Calculations on hexagonal Sc3PO3 [P6_3/mmc] with r2SCAN yield a volume of 14.0 Å³ per atom.
Calculations on monoclinic Si7O13 [P2_1] with r2SCAN yield a volume of 15.5 Å³ per atom.
With r2SCAN, we obtain for LaIrGe [I41md] a volume of 22.7 Å³ per atom.
Calculations on ThMgTl [P-62m] with r2SCAN yield a volume of 27.4 Å³ per atom.
With r2SCAN, we obtain for Zr2Cu2Ga [P4/mbm] a volume of 16.9 Å³ per atom.
Calculations on rhombohedral MnBr3 [R3] with r2SCAN+rVV10 yield a volume of 27.1 Å³ per atom.
With r2SCAN, we obtain for cubic Li2LaIn [Fm-3m] a volume of 22.6 Å³ per atom.
With r2SCAN, we obtain for hexagonal TiCuGa [P6_3/mmc] a volume of 14.3 Å³ per atom.
With r2SCAN, we obtain for orthorhombic SrPd5P3 [Cmcm] a volume of 17.0 Å³ per atom.
Calculations on rhombohedral NaGaO2 [R-3m] with r2SCAN yield a volume of 10.2 Å³ per atom. In experiments on NaGaO2 (Pna21), the volume is 13.12 Å³/atom (diffraction).
With HSE06, we obtain for cubic SrSnO3 a volume of 13.3 Å³ per atom. As measured, SrSnO3 (Pnma) has a volume of 13.07 Å³/atom (diffraction).
With r2SCAN+rVV10, we obtain for Cs3Au3Sb2 [R-3m] a volume of 35.9 Å³ per atom.
With r2SCAN+rVV10, we obtain for Zr3CdN [Pm-3m] a volume of 18.0 Å³ per atom.
Calculations on orthorhombic CsNiP [Cmcm] with r2SCAN+rVV10 yield a volume of 29.6 Å³ per atom.
With r2SCAN+rVV10, we obtain for gamma-AgI a volume of 34.8 Å³ per atom. In experiments on AgI (F-43m), the volume is 34.31 Å³/atom (diffraction).
Calculations on LaTiSn3 [P63/mmc] with r2SCAN yield a volume of 25.6 Å³ per atom.
With r2SCAN, we obtain for monoclinic Ca(IO3)2 [P2_1] a volume of 16.8 Å³ per atom. Experimentally, Ca(IO3)2 (P21/c) has a volume of 15.66 Å³/atom (diffraction).
With PBEsol, we obtain for cubic K3Sc2V3O12 [Ia-3d] a volume of 13.7 Å³ per atom.
With r2SCAN+rVV10, we obtain for monoclinic RbTl3(TeO3)2 [C2] a volume of 20.5 Å³ per atom.
With r2SCAN, we obtain for hexagonal TiSb [P6/mmm] a volume of 21.8 Å³ per atom. Measurements on TiSb (P63/mmc) find a volume of 22.91 Å³/atom (diffraction).
Calculations on tetragonal TiIr [P4/mmm] with PBEsol yield a volume of 14.6 Å³ per atom. Measurements on it find a volume of 14.74 Å³/atom (diffraction).
Calculations on monoclinic Ba2N2Cl [C2/c] with r2SCAN+rVV10 yield a volume of 23.1 Å³ per atom.
Calculations on rhombohedral Ca2CoPaO6 [R-3] with r2SCAN+U yield a volume of 12.4 Å³ per atom.
With r2SCAN, we obtain for hexagonal YbAgAs [P-62m] a volume of 20.9 Å³ per atom.